| compound | symmetry | theory | result | experimental value |
|---|---|---|---|---|
| monoclinic InB2NAsP | Pm, no. 6 | SevenNet-0 (machine-learned potential) | Hill shear modulus 34.46 GPa; isotropic Young's modulus in the Voigt–Reuss–Hill (VRH) scheme 93.00 GPa; VRH Poisson's ratio 0.349; polycrystalline P-wave velocity 5.448 km/s; vt (polycrystal) 2.621 km/s; Debye temperature from elastic constants 362.8 K | - |
| tetragonal CaTaNO2 | P4/mmm, no. 123 | SevenNet-l3i5 (machine-learned potential) | Hill shear modulus 108.5 GPa; isotropic Young's modulus in the Voigt–Reuss–Hill (VRH) scheme 276.0 GPa; elastic stiffness coefficient c11 422.8 GPa; elastic stiffness coefficient c12 93.74 GPa; elastic stiffness coefficient c13 88.75 GPa; elastic stiffness coefficient c33 422.1 GPa | - |
| trigonal ordered CaAuAs0.5Sb0.5 | P3m1, no. 156 | MACE-MPA-0 (machine-learned potential) | Hill shear modulus 24.65 GPa; isotropic Young's modulus in the Voigt–Reuss–Hill (VRH) scheme 63.51 GPa; elastic stiffness coefficient c11 118.5 GPa; elastic stiffness coefficient c12 65.42 GPa; elastic stiffness coefficient c13 30.33 GPa; elastic stiffness coefficient c33 42.97 GPa | - |
| Rb2MgCdF6 | Fm-3m | PET-MAD-S 1.6 (machine-learned potential) | Hill shear modulus 32.97 GPa; isotropic Young's modulus in the Voigt–Reuss–Hill (VRH) scheme 85.17 GPa; elastic stiffness coefficient c11 123.3 GPa; elastic stiffness coefficient c12 40.54 GPa; elastic stiffness coefficient c44 28.31 GPa; VRH Poisson's ratio 0.292 | - |
| orthorhombic Fe5Ni3 | Cmmm, no. 65 | MACE-MPA-0 (machine-learned potential) | Hill shear modulus 62.38 GPa; isotropic Young's modulus in the Voigt–Reuss–Hill (VRH) scheme 165.0 GPa; VRH Poisson's ratio 0.322; polycrystalline P-wave velocity 5.386 km/s; vt (polycrystal) 2.758 km/s; Debye temperature from elastic constants 407.2 K | - |
| tetragonal AuLi4 | I4/m, no. 87 | SevenNet-l3i5 (machine-learned potential) | Hill shear modulus 8.86 GPa; isotropic Young's modulus in the Voigt–Reuss–Hill (VRH) scheme 23.86 GPa; elastic stiffness coefficient c11 37.29 GPa; elastic stiffness coefficient c12 16.53 GPa; elastic stiffness coefficient c13 21.23 GPa; elastic stiffness coefficient c33 43.16 GPa | - |
| NaGaAsH | P63mc | SevenNet-l3i5 (machine-learned potential) | Hill shear modulus 15.71 GPa; isotropic Young's modulus in the Voigt–Reuss–Hill (VRH) scheme 40.62 GPa; elastic stiffness coefficient c11 70.81 GPa; elastic stiffness coefficient c12 30.14 GPa; elastic stiffness coefficient c13 15.95 GPa; elastic stiffness coefficient c33 42.63 GPa | - |
| monoclinic K4In4Po3Te | Cm, no. 8 | PET-MAD-S 1.6 (machine-learned potential) | Hill shear modulus 11.03 GPa; isotropic Young's modulus in the Voigt–Reuss–Hill (VRH) scheme 28.07 GPa; VRH Poisson's ratio 0.272; polycrystalline P-wave velocity 2.667 km/s; vt (polycrystal) 1.492 km/s; Debye temperature from elastic constants 146.7 K | - |
| Ni2In | C2/m | MACE-MPA-0 (machine-learned potential) | Hill shear modulus 30.82 GPa; isotropic Young's modulus in the Voigt–Reuss–Hill (VRH) scheme 84.43 GPa; VRH Poisson's ratio 0.369; polycrystalline P-wave velocity 4.049 km/s; vt (polycrystal) 1.842 km/s; Debye temperature from elastic constants 255.6 K | - |
| monoclinic Fe3Co2PdNi6 | Pm, no. 6 | PET-OMat-S (machine-learned potential) | Hill shear modulus 76.88 GPa; isotropic Young's modulus in the Voigt–Reuss–Hill (VRH) scheme 200.9 GPa; VRH Poisson's ratio 0.307; polycrystalline P-wave velocity 5.537 km/s; vt (polycrystal) 2.924 km/s; Debye temperature from elastic constants 431.8 K | - |
| hexagonal InGaSe3 | P63/mmc, no. 194 | MACE-MPA-0 (machine-learned potential) | Hill shear modulus 10.19 GPa; isotropic Young's modulus in the Voigt–Reuss–Hill (VRH) scheme 28.76 GPa; elastic stiffness coefficient c11 70.53 GPa; elastic stiffness coefficient c12 65.67 GPa; elastic stiffness coefficient c13 30.79 GPa; elastic stiffness coefficient c33 90.36 GPa | - |
| B2PSb | I-42d | r2SCAN meta-GGA | Hill shear modulus 126.6 GPa; isotropic Young's modulus in the Voigt–Reuss–Hill (VRH) scheme 289.2 GPa; elastic stiffness coefficient c11 272.3 GPa; elastic stiffness coefficient c12 62.75 GPa; elastic stiffness coefficient c13 69.83 GPa | - |
| tetragonal Ta2CoSi2 | P4/mbm, no. 127 | PET-OMat-S (machine-learned potential) | Hill shear modulus 115.3 GPa; isotropic Young's modulus in the Voigt–Reuss–Hill (VRH) scheme 291.3 GPa; elastic stiffness coefficient c11 345.5 GPa; elastic stiffness coefficient c12 146.5 GPa; elastic stiffness coefficient c13 141.8 GPa; elastic stiffness coefficient c33 297.8 GPa | - |
| ST12 Si | - | r2SCAN meta-GGA | Hill shear modulus 69.33 GPa; isotropic Young's modulus in the Voigt–Reuss–Hill (VRH) scheme 163.3 GPa; elastic stiffness coefficient c11 214.4 GPa; elastic stiffness coefficient c12 28.34 GPa; elastic stiffness coefficient c13 39.40 GPa | Si (Fd-3m): shear modulus = 66.2 GPa, Young's modulus = 160 GPa (roughly) |
| ZrPdAuIn | F-43m | PET-OMat-S (machine-learned potential) | Hill shear modulus 24.92 GPa; isotropic Young's modulus in the Voigt–Reuss–Hill (VRH) scheme 70.09 GPa; elastic stiffness coefficient c11 133.1 GPa; elastic stiffness coefficient c12 120.6 GPa; elastic stiffness coefficient c44 56.51 GPa; VRH Poisson's ratio 0.406 | - |
| cubic Mg6PbO8 | Fm-3m, no. 225 | MACE-MPA-0 (machine-learned potential) | Hill shear modulus 75.67 GPa; isotropic Young's modulus in the Voigt–Reuss–Hill (VRH) scheme 187.5 GPa; elastic stiffness coefficient c11 186.8 GPa; elastic stiffness coefficient c12 86.20 GPa; elastic stiffness coefficient c44 99.49 GPa; VRH Poisson's ratio 0.239 | - |